Calculated properties

ScBi₃Se₄Te₂ [Cm]
functional: rVV10
average volume per atom: 30.9 Å³/atom

LaAlSeS [Pm]
functional: PET-OMat-S+D3(BJ) (machine-learned potential)
average volume per atom: 23.0 Å³/atom

CuBi₂CrO₆ [C2/m]
functional: r2SCAN+rVV10
average volume per atom: 11.9 Å³/atom

ReRh₂Al₃ [P4/mmm]
functional: PET-OMat-S (machine-learned potential)
average volume per atom: 13.8 Å³/atom

RuGaGe [F4̄3m]
functional: DFT-HSE06
average volume per atom: 16.6 Å³/atom

CsAgI₂ [P4/nmm]
functional: DFT-PBEsol
average volume per atom: 40.5 Å³/atom

Zr2N2O [I4/mmm]
functional: DFT-PBEsol
average volume per atom: 17.5 Å³/atom

CdZrIrNi [F4̄3m]
functional: SevenNet-l3i5 (machine-learned potential)
average volume per atom: 16.9 Å³/atom

Al₄NAs₂P [R3m]
functional: DFT-PBEsol
average volume per atom: 18.9 Å³/atom

TiTa₂Ru [Immm]
functional: HSE12s
average volume per atom: 16.2 Å³/atom

Cd3SnSe4 [I-42m]
functional: mBEEF
average volume per atom: 31.5 Å³/atom

La2Ti2SiO9 [C2/m]
functional: MACE-MPA-0 (machine-learned potential)
average volume per atom: 12.8 Å³/atom
observed: volume 12.42 Å³/atom (diffraction)

In4GaPAs4 [Imm2], -2.4% uniaxial strain along [010]
functional: DFT-r2SCAN
average volume per atom: 26.4 Å³/atom

SrCuSF [P4/nmm]
functional: BEEF-vdW
average volume per atom: 17.7 Å³/atom
observed: volume 16.94 Å³/atom (diffraction)

Ca₃Tl₃Se₂SCl₃ [Cm]
functional: r2SCAN+rVV10
average volume per atom: 28.7 Å³/atom

MgTiSe3 [R-3]
functional: MS-PBEl
average volume per atom: 22.7 Å³/atom

GeBi₄Te₇ [P3̄m1], -2.4% strain applied along the [112̄0] axis
functional: GFN1-xTB (tight binding)
average volume per atom: 28.7 Å³/atom

TiMoSSe₃ [P3m1], ε_biax = +1.6% in the (0001) plane
functional: GFN1-xTB (tight binding)
remark: doubtful: it relaxed to a cell whose proportions differ from the given one's by over 8%
average volume per atom: 19.7 Å³/atom

Ga2AlP3 [P3m1]
functional: DFT-PBEsol
average volume per atom: 20.2 Å³/atom

ScHf₃N₄ [Pm3̄m]
functional: DFT-PBEsol
average volume per atom: 11.3 Å³/atom

KCd₂InSe₄ [I4̄2m], ε_biax = +1% in the (001) plane
functional: DFT-HSE06
remark: doubtful: it relaxed to a cell whose proportions differ from the given one's by over 8%
average volume per atom: 31.7 Å³/atom

BaYZn [P4/mmm]
functional: PET-MAD-S 1.6 (machine-learned potential)
average volume per atom: 33.0 Å³/atom

YAuCuSi2 [I-4m2]
functional: DFT-PBEsol
average volume per atom: 16.6 Å³/atom

YAu4In [Cmmm]
functional: SOGGA11
average volume per atom: 19.9 Å³/atom